crystal  symmetry  system  functional  remark  cell volume per atom [Å^3/atom]  measured
orthorhombic Si3Ge5  Amm2, orthorhombic  -  DFT (PBEsol)  -  21.6  -
trigonal SnZrHf2Se8  P3m1, trigonal  -  rVV10  -  26.2  -
AgCN  R3m  -  r²SCAN+D3(BJ)-ATM  doubtful: it relaxed to a cell whose proportions differ from the given one's by over 8%  17.3  -
rhombohedral Ti3TaHf2N6  R32, rhombohedral  -  r²SCAN+SOC  -  10.4  -
rhombohedral MgCaAsCl  R-3m, rhombohedral  at 6 gigapascals  r²SCAN+D3(BJ)  -  21.4  -
hexagonal-diamond germanium  -  starting from the lonsdaleite prototype  DFT (PBEsol)  -  22.8  Ge (Fd-3m): volume = 22.63 Å³/atom (298 K, diffraction)
tetragonal Ti2Ge  I4/mcm, tetragonal  -  vdW-DF2  -  17.2  -
Ba2SrSeO6  Fm-3m  -  r2SCAN meta-GGA  -  14.7  -
tetragonal Sn4AuNi  P4/mmm, tetragonal  -  r2SCAN meta-GGA  -  22.7  -
orthorhombic Sn2Pb2MgTe5  Imm2, orthorhombic  -  MACE-MPA-0 (machine-learned potential)  -  32.7  -
LiAu2Si  Fm-3m  -  r²SCAN-L  -  15.6  -
orthorhombic Al4P2AsSb  Pmm2, orthorhombic  -  PET-OMAD-S+D3(BJ) (machine-learned potential)  -  22.3  -
cubic AlCuPdRh  F-43m, cubic  (111) in-plane biaxial strain of +1%  r²SCAN+D3(BJ)  -  13.2  -
tetragonal Pb2SiO4 (lead orthosilicate)  I4/mmm, tetragonal  -  HSE06 hybrid DFT  -  13.2  Pb2SiO4 (C2): volume = 16.01 Å³/atom (diffraction)
KLiBe2As2  P-3m1  -  MS0  -  18.8  -
trigonal Ga2Au2ScCa  P-3m1, trigonal  at 2 gigapascals  DFT (PBEsol)  -  19.1  -